DFT results

At the RPBE level, ScInO3 [R32] shows an elastic constant C33 of 205.2 GPa, an elastic constant C44 of 60.25 GPa, a Poisson's ratio (Hill average) of 0.314, a longitudinal speed of sound in a polycrystal of 6.601 km/s, a transverse speed of sound in a polycrystal of 3.438 km/s and an elastic Debye temperature of 486.5 K.
Experimentally, unstrained VCoSi (Pnma) has a volume of 12.23 Å³/atom (293 K, diffraction). According to DFT-r2SCAN, VCoSi [F-43m] (+1% equibiaxial strain in (001)) has a volume of 13 Å³ per atom.
At the DFT-PBEsol level, MgZn₂S₃ [Pmn2₁] (lattice parameters set to MgCd₂S₃ values) shows a mean electron effective mass of 0.17 electron masses.
At the DFT-r2SCAN level, Ga2NP [P3m1] shows a volume of 16 Å³ per atom.
At the DFT-PBE level, palladium monogermanide [P2₁3] shows a density of 9.189 g/cm³, a mean distance to the nearest neighbour of 2.664 Å, a lattice constant a of 5.058 Å and a mean distance from the Pd site to its 13 nearest neighbours of 2.902 Å.
According to DFT-PBEsol, Sr₂NiVO₆ [P4/mmm] (remark: doubtful) has a density of states within about 0.2 eV of the Fermi level of 0.224 states/eV per atom.
According to DFT-PBE, BiRu₂AsO₆ [R3] (-0.5% equibiaxial strain in (0001)) has a computed band gap of 0.0 eV.
Experimentally, GeSSe (α) has a density of 4 g/cm³. According to PBE+D3(BJ), GeSSe [P3m1] has a density of 4.886 g/cm³, a mean distance to the nearest neighbour of 2.485 Å, a lattice constant a of 3.504 Å, a lattice constant c of 29.34 Å and a mean distance from the Ge site to its 6 nearest neighbours of 2.494 Å.
As measured, unstrained HfO2 (P21/c) has a volume of 11.53 Å³/atom (diffraction). At the DFT-PBEsol level, rutile hafnium oxide [P4₂/mnm] (+1.6% equibiaxial strain in (001)) shows a volume of 13 Å³ per atom.
At the DFT-PBEsol level, Ti₅SiN₈ [F-43m] shows a mean electron effective mass of 0.24 electron masses.
At the DFT (LDA) level, Ga3AlP4 [Amm2] (at 6 GPa) shows a volume of 19 Å³ per atom.
According to rev-vdW-DF2, Ga₂B₂N₃As [R3m] (under 1 GPa pressure) has a density of states within about 0.2 eV of the Fermi level of 0.094 states/eV per atom.
At the DFT (LDA) level, Cu₂P₂S₇ [C2/m] (remark: doubtful: it includes the strain energy of another functional's geometry) shows a formation energy of -0.1 eV per atom.
At the DFT-PBEsol level, PbCaW₂S₆ [P4/mmm] shows a density of 6.495 g/cm³, a mean distance to the nearest neighbour of 2.514 Å, a lattice constant a of 4.681 Å, a lattice constant c of 9.422 Å and a mean distance from the Pb site to its 12 nearest neighbours of 3.294 Å.
According to SevenNet-l3i5 (machine-learned potential), TiMoCoAl₅ [P4/mmm] (+1.5% axial strain in the [100] direction) has an energy relative to the unstrained cell of 0.045 meV/atom and a uniaxial stress, positive in tension of 0.073 GPa.
At the r²SCAN+D3(BJ) level, WReSe₂Te₂ [P-6m2] shows a formation energy of -0.2 eV per atom.
According to DFT-r2SCAN, CsNi₂F₅ [Imma] has a largest spin moment on one atom of 1.750 μB.
At the EAM (force field) level, Fe₃Co₂ [I4/mmm] shows a lowest optical phonon at the zone centre (negative if imaginary) of 169.5 cm⁻¹.
At the DFT-PBEsol level, an isolated sheet of YSnSbS₄ (remark: doubtful) shows an electron affinity of 4.7 eV.
At the PBE+D3(BJ) level, bismuth antimonide [F-43m] shows a volume of 44 Å³ per atom.
At the DFT-PBE level, Fe₉Pt₂Pd [P4/mmm] (+4.5% equibiaxial strain in (100), other strain components zero) shows a mean distance to the nearest neighbour of 2.681 Å, a shortest distance from Fe to its first shell of neighbours of 2.681 Å and a longest distance from Fe to its first shell of neighbours of 2.774 Å.
According to DFT-PBE, TiTaFe₆ [P6₃/mmc] has a formation energy of -0.1 eV per atom.
At the DFT-r2SCAN level, MgCd2Zn3O6 [Cm] (+1.5% uniaxial strain along [001]) shows a computed band gap of 0.9 eV.
According to PBE+U, Ni₂Mn₃O₈ [Cmce] has a largest spin moment on one atom of 3.090 μB.
At the DFT-PBE level, Sc₃YGaN₅ [R3m] (remark: without LO-TO splitting) shows a highest zone-center phonon frequency of 622 cm⁻¹.
According to RPBE, Hg₃S₂Se [P-3m1] (lattice parameters set to Pb₃S₂Se values) (remark: doubtful) has a density of states at the Fermi level of 0.622 states/eV per atom.
At the DFT-PBE level, PdPt₃Si₄ [Pm] shows a density of 10.91 g/cm³, a mean distance to the nearest neighbour of 2.441 Å, a lattice constant a of 5.632 Å, a lattice constant b of 3.604 Å, a lattice constant c of 6.026 Å and a β of the conventional cell of 90.09 °.
When SiC (24-layer polytype, R3m) at ambient pressure is measured, the volume is 10.37 Å³/atom (diffraction). According to Tersoff (force field), 24R-SiC [R3m] (at 8 GPa) has a volume of 10 Å³ per atom.
When La (Fm-3m) is measured, the volume is 37.30 Å³/atom (diffraction). At the r²SCAN+D3(BJ) level, hcp lanthanum shows a volume of 37 Å³ per atom.
According to SevenNet-0 (machine-learned potential), Li2NbAsO6 [R3] has an elastic constant C44 of 9.26 GPa, a Poisson's ratio (Hill average) of 0.339, a longitudinal speed of sound in a polycrystal of 5.016 km/s, a transverse speed of sound in a polycrystal of 2.473 km/s and an elastic Debye temperature of 372.9 K.
At the DFT-r2SCAN level, CsBaI3 [Pnma] (-1.5% uniaxial strain along [001]) shows a hole mass (harmonic mean over directions) of 1.142 m_e, an energy relative to the unstrained cell of 0.288 meV/atom and a uniaxial stress, positive in tension of -0.102 GPa.
At the DFT-PBE level, Ti3Ir3Ge2Si [P3] shows a density of states within about 0.2 eV of the Fermi level of 0.656 states/eV per atom.